Computed values

We ran GGA-PBEsol on Sn2Pb2Se2TeS (space group Cm) (uniaxial [010] strain of +1.6%) and found that its E_strain is 1.257 meV/atom and its uniaxial tensile stress (negative in compression) is 0.905 GPa. We ran GGA-PBEsol on AgGeP (space group R3m) (remark: without LO-TO splitting) and found that its ω_max(Γ) is 431 cm^-1. When CuMo4Nb3 (space group I4/mmm) is calculated with GGA-PBEsol, the cell volume per atom is 15.7 Å³/atom. We ran LAK on Al6CoRu5 (space group P4/mmm) (remark: doubtful: it includes the strain energy of another functional's geometry) and found that its enthalpy of formation is -0.68 eV/atom. When CsVOBrCl3 (space group P1) (+2% biaxial strain in the (100) plane) is calculated with r2SCAN+D3(BJ) (remark: doubtful), the average high-frequency dielectric constant is 3.192 and the zero-frequency electronic refractive index (directional average) is 1.787. When PbSnSeTe (space group Pmn21) is calculated with rVV10, the cell volume per atom is 32.5 Å³/atom. We ran HSE06 on Sn3Ge4C3 (space group Cm) (remark: doubtful: the k-mesh, or the interpolation on it, may be too coarse) and found that its density of states within about 0.4 eV of the Fermi energy is 0.186 states/eV per atom. We ran GGA-PBEsol on epsilon-Bi2O3 (space group Pccn) and found that its min. optical phonon freq. at Γ (imag. as negative) is 30.19 cm^-1, its average high-frequency dielectric constant is 5.878 and its zero-frequency electronic refractive index (directional average) is 2.425. Experiment gives Bi2O3 (α (bismite), P21/c) a refractive index of 2.42 (at 589 nm). We ran rigid-ion Morse (force field) on ordered Mg0.25Zn0.75O (space group Cmmm) (uniaxial [100] strain of -2.4%) and found that its E_strain is 4.910 meV/atom and its uniaxial tensile stress (negative in compression) is -7.278 GPa. When Ga6CuCdCa2 (space group C222) is calculated with vdW-DF3-opt2, the density of states within about 0.4 eV of the Fermi energy is 0.290 states/eV per atom. We ran GGA-PBEsol on BiSn2SbSe5 (space group Cm) and found that its incompressibility is 40 GPa. When Ag4Nb (space group I4/m) ((001) in-plane biaxial strain of -2%) is calculated with GGA-PBEsol, the min. optical phonon freq. at Γ (imag. as negative) is 120.0 cm^-1. When HfSrO3 (space group C2/m) is calculated with GGA-PBEsol, the theoretical smallest direct gap is 3.723 eV. Measurements on HfSrO3 (Pnma) find a band gap of 6.1 eV (film, spectroscopic ellipsometry). When Mg3Zn3SSe2Te3 (space group Pm) is calculated with GGA-PBEsol, the theoretical electronic band gap is 1.30 eV. We ran rVV10 on MgHgC4N4S4 (space group I-4) (remark: doubtful: it includes the strain energy of another functional's geometry) and found that its enthalpy of formation is -0.15 eV/atom. When L10 PtCo (space group P4/mmm) (uniaxial [110] strain of -1.2%) is calculated with HSE06, the magnetic moment per atom is 1.27 μB/atom. When unstrained PtCo (P4/mmm) is measured, the net moment is 1.2 μB/atom. When LiCaAs (space group P63/mmc) (on the lattice of LiSrAs) is calculated with GGA-PBEsol, the theoretical smallest direct gap is 1.151 eV. We ran r²SCAN on zinc-blende ZnSe (space group F-43m) and found that its a is 5.665 Å, its density is 5.273 g/cc, its average nearest-neighbor distance ⟨d_NN⟩ is 2.453 Å, its d_min(Se–first shell) is 2.453 Å and its maximum first-shell bond length around selenium is 2.453 Å. As measured, it has a = 5.65 Å (zinc blende) and a density of 5.27 g/cm³ (zincblende). When IrRuNb6 (space group Pm-3) is calculated with r²SCAN, the longitudinal wave velocity of the polycrystalline aggregate is 5.927 km s⁻¹, the polycrystalline shear wave velocity is 3.127 km s⁻¹ and the θ_D from elastic constants is 404.7 K. When HgYO6I (space group P312) is calculated with MS1, the enthalpy of formation is -1.28 eV/atom. We ran PBEsol+DMFT on Rh3ScB2 (space group P6/mmm) and found that its largest persistent d-electron local moment in the paramagnet is 0.015 μB, its max. d-shell μ_inst is 1.237 μB and its mass enhancement m*/m is 1.062. When Hg2CdSe2Te (space group Imm2) is calculated with GGA-PBEsol, the Hill-averaged shear modulus G_H is 14.28 GPa, the Young's modulus (Voigt–Reuss–Hill average) is 38.97 GPa, the Poisson's ratio (Hill) is 0.364, the longitudinal wave velocity of the polycrystalline aggregate is 3.034 km s⁻¹, the polycrystalline shear wave velocity is 1.403 km s⁻¹ and the θ_D from elastic constants is 150.6 K. We ran GGA-PBEsol on TiCs2F4Cl2 (space group C2/m) and found that its d_min(F–first shell) is 1.855 Å and its maximum first-shell bond length around fluorine is 1.855 Å. When rock-salt PbSe (space group Fm-3m) (-3.6% uniaxial strain along [111]) is calculated with LDA (remark: without LO-TO splitting), the ω_max(Γ) is 69 cm^-1. Experiment gives unstrained PbSe (NaCl type, Fm-3m) a zone-centre TO phonon of 44 cm⁻¹ (77 K).